Computed values

| Compound | Space group | Case | Functional | Remark | Result | experiment |
|---|---|---|---|---|---|---|
| Au2Cu | I4/mmm | - | HISS | - | calculated band gap 0.0 eV | - |
| rhombohedral LaAlO3 | R-3c | +0.75% shear strain between [1-100] and [11-20] | r²SCAN+SOC | doubtful: the cell may not be fully relaxed | energy relative to the unstrained cell 0.194 meV/atom; shear stress 0.834 GPa | - |
| AlN | F-43m | +3% uniaxial strain along [001] | PET-MAD-S 1.6 (machine-learned potential) | - | volume 11 Å³ per atom | unstrained AlN (P63mc): volume = 10.43 Å³/atom (diffraction) |
| LaSeO3F | P-1 | -1.5% uniaxial strain along [001] | evGW0@r²SCAN | - | calculated band gap 7.3 eV | - |
| TaRuCu2 | I4/mmm | - | SCAN | - | formation energy -0.1 eV per atom | - |
| BaSrSe2O8 | P-3m1 | - | GGA-PBEsol | - | electron effective mass 0.53 electron masses | - |
| Bi4AsPSe3S | Cm | - | GW (G0W0 from HSE06) | doubtful: the step to a band edge, which was taken from another method's bands, may not hold here | calculated band gap 0.7 eV | - |
| GaAl2P3 | I-4m2 | -2% biaxial strain in the (001) plane | r²SCAN | - | energy relative to the unstrained cell 7.731 meV/atom; mean in-plane stress, positive in tension -3.058 GPa | - |